{"compound": "kotulskite (PdTe)", "space_group": "P63/mmc", "expt.": "volume 21.17 Å³/atom (diffraction)", "method": "r2SCAN", "cell volume per atom [Å³ per atom]": 21.8}